With PBEsol, we obtain for V4Ru8Ga3Si [Pmmm] (-2% uniaxial strain along [010]) a V/N of 13.0 A^3/atom. With PBEsol, we obtain for TaWN2 [P-3m1] a V/N of 10.3 A^3/atom. With PBEsol, we obtain for indium gallium oxide (InGaO3) [P61] (-1% uniaxial strain along [0001]) a V/N of 15.8 A^3/atom. In experiments on unstrained InGaO3 (P63/mmc), the volume is 11.42 Å³/atom (diffraction). Calculations on Pt5Al [Cmmm] with EAM (force field) yield a V/N of 15.0 A^3/atom. Calculations on palladium telluride (Pd3Te8) [R-3] (at 2 GPa) with MS0 yield a V/N of 23.8 A^3/atom. With PBEsol, we obtain for ordered YAs0.5Sb0.5 [P3m1] a V/N of 26.6 A^3/atom. With AM05, we obtain for Sc2CrCo3 [R-3m] a V/N of 13.1 A^3/atom. Calculations on lanthanum thallium sulfide (LaTlS2) [R-3m] with PBEsol yield a V/N of 28.0 A^3/atom. With r²SCAN, we obtain for BaCaSbH [P63mc] a V/N of 32.9 A^3/atom. Calculations on C10H8N3O6V [C2] with r2SCAN+D3(BJ) yield a V/N of 9.8 A^3/atom. In the lab, it shows a volume of 10.31 Å³/atom (293 K, diffraction). With rev-vdW-DF2, we obtain for yttrium silver silicide (YAgSi) [P-62m] a V/N of 20.0 A^3/atom. With PBEsol+D3, we obtain for LiLa2AuO2Se2 [P-4m2] a V/N of 18.4 A^3/atom. Calculations on hafnium nickel arsenide (HfNi6As) [P4/mmm] with r²SCAN yield a V/N of 11.9 A^3/atom. With PBEsol, we obtain for NiSi2 [Fm-3m] (+0.75% biaxial strain in the (001) plane) a V/N of 13.1 A^3/atom. When unstrained NiSi2 (Fm-3m) is measured, the volume is 13.17 Å³/atom (diffraction). Calculations on scandium hafnium nitride (Sc5Hf3N8) [R-3m] with HSE06 yield a V/N of 11.4 A^3/atom. With PET-OMat-S (machine-learned potential), we obtain for the Co-Ti compound Co5Ti6 [Immm] a V/N of 13.9 A^3/atom. With r²SCAN, we obtain for the Ca-Cu-Al-Ga compound CaCu5AlGa [Cmcm] a V/N of 14.6 A^3/atom. With GFN1-xTB (tight binding), we obtain for GeBi2Te4 [R3m] (R3m order with 20% unlike pairs) a V/N of 28.4 A^3/atom. Experimentally, GeBi2Te4 (R-3m) has a volume of 29.61 Å³/atom (diffraction). With PET-MAD-S 1.6 (machine-learned potential), we obtain for IrAsTe [Pca21] (-1.5% uniaxial strain along [010]) a V/N of 19.8 A^3/atom. Calculations on YScZnIn [P-43m] with r²SCAN yield a V/N of 22.5 A^3/atom. Calculations on In5N2As2Sb [R3m] (+2% uniaxial strain along [0001]) with r²SCAN yield a V/N of 24.3 A^3/atom. With HSE06+D3, we obtain for SiSe2 (silicon diselenide) [P-3m1] a V/N of 21.6 A^3/atom. In the lab, SiSe2 (Ibam) shows a volume of 28.28 Å³/atom (diffraction). With PET-OMat-S (machine-learned potential), we obtain for the Sr-Pd-Cu-Zn compound SrPdCuZn [R3m] a V/N of 22.0 A^3/atom. With r²SCAN, we obtain for Pt2PbGa2 [P63/mmc] a V/N of 19.4 A^3/atom.